{"formula": "Mg2ZrTiO6", "sg": "Fm-3m, No. 225", "xc": "DFT-HSE06", "computed smallest direct gap [eV]": 2.523}
{"formula": "ordered RuGe0.75Si0.25", "sg": "R3, No. 146", "xc": "DFT-PBE", "V/N [Å³ per atom]": 14.5}
{"formula": "KLiTa2O6", "sg": "R3, No. 146", "case": "pressurized to 1.5 GPa", "xc": "DFT-PBE", "remark": "doubtful", "V/N [Å³ per atom]": 12.7}
{"formula": "TiSi3O8", "sg": "C2, No. 5", "xc": "DFT-PBE", "remark": "doubtful", "directionally averaged hole effective mass (harmonic mean) [m0]": 2.397}
{"formula": "cubic caesium germanium bromide", "xc": "SCAN", "directionally averaged hole effective mass (harmonic mean) [m0]": 0.056}
{"formula": "In2GaAlS6", "sg": "P-6m2, No. 187", "case": "pressurized to 1.5 GPa", "xc": "DFT-PBE", "V/N [Å³ per atom]": 21.0}
{"formula": "K2CdSe2O6", "sg": "R-3m, No. 166", "xc": "DFT-PBEsol", "remark": "without LO-TO splitting", "ω_max(Γ) [cm^-1]": 798}
{"formula": "TiCoNiSi6", "sg": "P3m1", "xc": "DFT (LDA)", "electronic DOS in a window of about ±0.2 eV centered on the Fermi energy [states/eV per atom]": 0.272}
{"formula": "AgBiPCl", "case": "sheet", "xc": "rSCAN", "computed smallest direct gap [eV]": 1.089}
{"formula": "Zn3SeTe2", "sg": "I-4m2, No. 119", "case": "+2.4% [001] uniaxial strain", "xc": "DFT-PBEsol", "V/N [Å³ per atom]": 26.2}
{"formula": "wurtzite CuCl", "sg": "P63mc", "case": "-1% uniaxial strain along [1-100]", "xc": "DFT-PBE", "lowest zone-centre optic mode frequency (negative when imaginary) [cm^-1]": 35.10}
{"formula": "Y2MgP2Br2", "sg": "R3m", "xc": "DFT (LDA)", "directionally averaged hole effective mass (harmonic mean) [m0]": 1.580}
{"formula": "rock-salt indium(III) arsenide", "sg": "Fm-3m, No. 225", "case": "+1.6% strain along [110], no Poisson relaxation", "xc": "DFT (LDA)", "electronic DOS in a window of about ±0.2 eV centered on the Fermi energy [states/eV per atom]": 0.576, "Fermi velocity averaged over the Fermi surface [10⁵ m/s]": 8.384}
{"formula": "rhombohedral aluminium carbide", "xc": "vdW-DF", "remark": "without LO-TO splitting", "ω_max(Γ) [cm^-1]": 836, "lab value": "highest zone-centre phonon = 864 cm⁻¹ (the highest of six Raman-active modes, at room temperature, by Raman spectroscopy, on a powder)"}
{"formula": "CaZrSn2Si2", "sg": "Imm2", "xc": "TPSS", "remark": "doubtful: it includes the strain energy of another functional's geometry", "E_f [eV per atom]": -0.18}
{"formula": "TaGeC2", "sg": "P63mc, No. 186", "xc": "DFT-PBE", "lowest zone-centre optic mode frequency (negative when imaginary) [cm^-1]": 46.45}
{"formula": "cupric sulfide", "sg": "P42/mmc, No. 131", "xc": "PET-MAD-S 1.6 (machine-learned potential)", "V/N [Å³ per atom]": 17.7, "lab value": "CuS (P63/mmc): volume = 16.96 Å³/atom (295 K, diffraction)"}
{"formula": "Si8C7Ge", "sg": "Pm, No. 6", "case": "ε_biax = +1% in the (100) plane", "xc": "DFT-PBE", "electronic DOS in a window of about ±0.4 eV centered on the Fermi energy [states/eV per atom]": 0.073, "E(ε) − E(0) [meV per atom]": 2.688, "average in-plane normal stress (+ tensile, − compressive) [GPa]": 3.782}
{"formula": "Sb3B5N8", "sg": "Pmm2, No. 25", "case": "pressurized to 1 GPa", "xc": "LAK", "electronic DOS in a window of about ±0.4 eV centered on the Fermi energy [states/eV per atom]": 0.284}
{"formula": "ordered Ge0.125Si0.875", "sg": "Pmm2, No. 25", "xc": "DFT-PBEsol", "V/N [Å³ per atom]": 20.3}
{"formula": "HfTiSi2", "sg": "Pmc21", "xc": "LDA (VWN)", "electronic DOS in a window of about ±0.2 eV centered on the Fermi energy [states/eV per atom]": 0.280}
{"formula": "HfNiSi2", "sg": "P4/mmm", "xc": "MACE-MPA-0 (machine-learned potential)", "remark": "without LO-TO splitting", "ω_max(Γ) [cm^-1]": 326}
{"formula": "ordered PdGe0.5Si0.5", "sg": "P21/m, No. 11", "xc": "SevenNet-0 (machine-learned potential)", "VRH shear modulus G [GPa]": 20.96, "VRH-averaged elastic modulus E [GPa]": 59.36}
{"formula": "SbAlPAs", "sg": "Pmm2, No. 25", "xc": "DFT-PBEsol", "remark": "without LO-TO splitting", "ω_max(Γ) [cm^-1]": 317}